Computed values

At the PBE level, fluorite CdF2 (space group Fm-3m) shows a lattice constant a of 5.491 Å, a density of 6.033 g/cm³, a mean distance to the nearest neighbour of 2.378 Å, a shortest distance from F to its first shell of neighbours of 2.378 Å and a longest distance from F to its first shell of neighbours of 2.378 Å. Experiment gives it a = 5.388 Å (cubic) and a density of 6.33 g/cm³ (298 K).
At the PBE level, CuCo<sub>2</sub>Ru (space group Cm, no. 8) (-3% biaxial strain in the (100) plane) shows a lattice constant a of 8.761 Å, a lattice constant b of 2.472 Å, a lattice constant c of 4.334 Å, a density of 10.17 g/cm³, a mean distance to the nearest neighbour of 2.472 Å and a shortest distance from Cu to its first shell of neighbours of 2.471 Å.
According to PBEsol, WZrC<sub>2</sub> (space group P-6m2, no. 187) (-1.2% biaxial strain in the (0001) plane) has a lattice constant a of 2.998 Å, a lattice constant c of 5.802 Å, a density of 11.00 g/cm³, a mean distance to the nearest neighbour of 2.219 Å, a shortest distance from Zr to its first shell of neighbours of 2.343 Å and a longest distance from Zr to its first shell of neighbours of 2.343 Å.
At the r2SCAN+rVV10 level, Mo<sub>2</sub>Ta<sub>2</sub>SeTe<sub>7</sub> (space group Pm, no. 6) (+0.75% biaxial strain in the (001) plane) shows a lattice constant a of 6.449 Å, a lattice constant b of 3.539 Å, a lattice constant c of 13.57 Å, a density of 8.199 g/cm³, a mean distance to the nearest neighbour of 2.724 Å and a shortest distance from Te to its first shell of neighbours of 2.694 Å.
According to PBEsol, a nanosheet of W<sub>2</sub>S<sub>3</sub>Se has a lattice constant a of 3.177 Å, a lattice constant b of 5.497 Å, a mean distance to the nearest neighbour of 2.418 Å and a height between the outermost atoms of 3.291 Å.
At the PBEsol level, B20 FeSi shows a lattice constant a of 4.406 Å, a density of 6.518 g/cm³, a mean distance to the nearest neighbour of 2.260 Å and a shortest distance from Fe to another atom of 2.260 Å. Experimentally, it has a = 4.487 Å (FeSi type) and a density of 6.1 g/cm³.
At the PBE+D3(BJ) level, Mo4SeTe7 (space group Pm) (-0.5% uniaxial strain along [100]) shows a lattice constant a of 6.281 Å, a lattice constant b of 3.430 Å, a lattice constant c of 13.19 Å, a density of 7.965 g/cm³, a mean distance to the nearest neighbour of 2.677 Å and a shortest distance from Se to its first shell of neighbours of 2.516 Å.
At the PBE level, CoPdSi<sub>2</sub> (space group P2<sub>1</sub>/m, no. 11) shows a lattice constant a of 5.411 Å, a lattice constant b of 3.294 Å, a lattice constant c of 5.994 Å, a density of 6.887 g/cm³, a mean distance to the nearest neighbour of 2.327 Å and a β of the conventional cell of 90.96 °.
At the PBEsol level, InAu<sub>2</sub>Yb (space group Fm-3m, no. 225) (remark: doubtful) shows a lattice constant a of 6.828 Å, a mean distance to the nearest neighbour of 2.956 Å, a shortest distance from Au to its first shell of neighbours of 2.956 Å and a longest distance from Au to its first shell of neighbours of 2.956 Å. Experimentally, InAu2Yb (Fm-3m) has a = 6.86 Å (diffraction).
According to PBE, a nanosheet of ZnCdCl<sub>4</sub> has a lattice constant a of 3.738 Å, a lattice constant b of 6.516 Å, a mean distance to the nearest neighbour of 2.526 Å and a height between the outermost atoms of 2.844 Å.
According to r²SCAN, TiHfO<sub>4</sub> (space group Pmc2<sub>1</sub>, no. 26) (+1.5% biaxial strain in the (100) plane) has a lattice constant a of 3.831 Å, a lattice constant b of 9.471 Å, a lattice constant c of 6.226 Å, a density of 4.268 g/cm³, a mean distance to the nearest neighbour of 1.904 Å and a shortest distance from Hf to its first shell of neighbours of 1.930 Å. When unstrained TiHfO4 (Pbcn) is measured, the density is 7.21 g/cm³.
At the r2SCAN+D3(BJ) level, W<sub>2</sub>Se<sub>3</sub>Te (space group P3m1, no. 156) shows a lattice constant a of 3.355 Å, a lattice constant c of 13.34 Å, a density of 9.351 g/cm³ and a mean distance to the nearest neighbour of 2.566 Å.
At the PBEsol level, defect chalcopyrite CdIn2Te4 (space group I-4) shows a lattice constant a of 6.234 Å, a lattice constant c of 12.42 Å, a density of 5.865 g/cm³, a mean distance to the nearest neighbour of 2.808 Å, a shortest distance from Cd to its first shell of neighbours of 2.820 Å and a longest distance from Cd to its first shell of neighbours of 2.820 Å. Experimentally, it has a = 6.205, c = 12.4 Å (thiogallate) and a density of 5.9 g/cm³ (defect chalcopyrite).
According to PBE, GaEu<sub>3</sub>O (space group Pm-3m, no. 221) has a lattice constant a of 4.951 Å, a density of 7.409 g/cm³ and a mean distance to the nearest neighbour of 2.681 Å.
At the PBEsol level, SiO2 (space group Cc) shows a lattice constant a of 5.085 Å, a lattice constant b of 8.733 Å, a lattice constant c of 8.385 Å, a density of 2.145 g/cm³, a mean distance to the nearest neighbour of 1.616 Å and a β of the conventional cell of 91.53 °. Experimentally, it has a = 18.54, b = 4.99, c = 23.83 Å (X-ray diffraction, on the paper's own axes) and a density of 2.26 g/cm³ (low tridymite (monoclinic)).
According to PBEsol, MgLi<sub>4</sub> (space group C2/m, no. 12) (-3% biaxial strain in the (001) plane) has a lattice constant a of 13.54 Å, a lattice constant b of 4.783 Å, a lattice constant c of 3.043 Å, a density of 0.892 g/cm³, a mean distance to the nearest neighbour of 2.812 Å and a shortest distance from Li to its first shell of neighbours of 2.728 Å.